Computed values

Task: estimate the PBEsol result for SnSiGe$_{2}$ (P$\bar{4}$m2).
Answer: V/N 25 Å3/atom

Task: estimate the PET-OMat-S+D3(BJ) (machine-learned potential) result for InTe (P63/mmc).
Answer: V/N 35 Å3/atom
Experimentally, InTe (Fm-3m) has a volume of 29.22 Å³/atom (diffraction).

Task: estimate the GFN1-xTB (tight binding) result for SnSi$_{2}$ (C2/m).
Answer: V/N 25 Å3/atom

Task: estimate the LDA result for TiGeSi (C2/c).
Answer: V/N 14 Å3/atom

Q: What does MACE-MPA-0 (machine-learned potential) give for FeCoB$_{2}$ (Pmc2$_{1}$)?
A: The V/N is 8 Å3/atom.

Task: estimate the PBEsol result for NiAs-type PtSn (P63/mmc).
Answer: V/N 20 Å3/atom
Measurements on PtSn (P63/mmc) find a volume of 19.91 Å³/atom (diffraction).

Task: estimate the rigid-ion Morse (force field) result for Ca$_{2}$TiSiO$_{6}$ (P4/mmm).
Answer: V/N 11 Å3/atom
As measured, Ca2TiSiO6 (Fm-3m) has a volume of 10.17 Å³/atom (diffraction).

Task: estimate the AM05 result for LiCuTi$_{4}$S$_{8}$ (F$\bar{4}$3m).
Answer: V/N 18 Å3/atom

Q: What does PBE give for MgPb4Se3Te2 (Cm)?
A: The V/N is 31 Å3/atom.

Q: What does PET-MAD-S 1.6 (machine-learned potential) give for hafnium titanate (P2/c)?
A: The V/N is 13 Å3/atom.

Q: What does SevenNet-0 (machine-learned potential) give for Ti$_{2}$CN (P4/mmm)?
A: The V/N is 10 Å3/atom.

Task: estimate the PBEsol result for Sc$_{2}$InN$_{3}$ (C2/m).
Answer: V/N 12 Å3/atom

Q: What does PBEsol give for TiNbRh$_{5}$Cu$_{2}$Al$_{5}$ (P4mm)?
A: The V/N is 14 Å3/atom.

Q: What does PBE give for L10 NiFe (P4/mmm)?
A: The V/N is 11 Å3/atom.
In experiments on it, the volume is 11.49 Å³/atom (diffraction).

Task: estimate the PBE result for TaNbW$_{2}$S$_{7}$O (Cm).
Answer: V/N 19 Å3/atom

Task: estimate the MACE-MPA-0 (machine-learned potential) result for zinc metasilicate (R32).
Answer: V/N 9 Å3/atom
In the lab, ZnSiO3 (C2/c) shows a volume of 11.05 Å³/atom (diffraction).

Q: What does PBEsol give for cadmium tin diarsenide (R$\bar{3}$m)?
A: The V/N is 22 Å3/atom.

Task: estimate the SevenNet-0 (machine-learned potential) result for InAl3O6 (Cm).
Answer: V/N 11 Å3/atom

Q: What does LDA give for SnHfN$_{2}$ (Ima2)?
A: The V/N is 16 Å3/atom.

Q: What does r2SCAN+rVV10 give for Nb$_{2}$MoReS$_{8}$ (Pmm2)?
A: The V/N is 19 Å3/atom.

Task: estimate the PBEsol result for MgCdSe2 (Cm).
Answer: V/N 27 Å3/atom

Task: estimate the MACE-MPA-0 (machine-learned potential) result for LiDyS$_{2}$ (R$\bar{3}$m).
Answer: V/N 20 Å3/atom

Task: estimate the r2SCAN+rVV10 result for TiOBr (Pmmn).
Answer: V/N 18 Å3/atom
Measurements on TiOBr (Pmmn) find a volume of 18.77 Å³/atom (diffraction).

Q: What does PBEsol give for In2Ga2As3N (Fmm2)?
A: The V/N is 22 Å3/atom.